Computed values

revPBE+D3 predicts that orthorhombic YFeO₃ has an electronic permittivity of 11.1.
Experiment gives MnF2 (P42/mnm) an electronic permittivity of 2.25 (rutile, single crystal, along c, infrared reflectivity). revPBE+D3 predicts that rutile MnF2 (space group P42/mnm) (remark: D3 may have made this false) has an electronic permittivity of 2.79.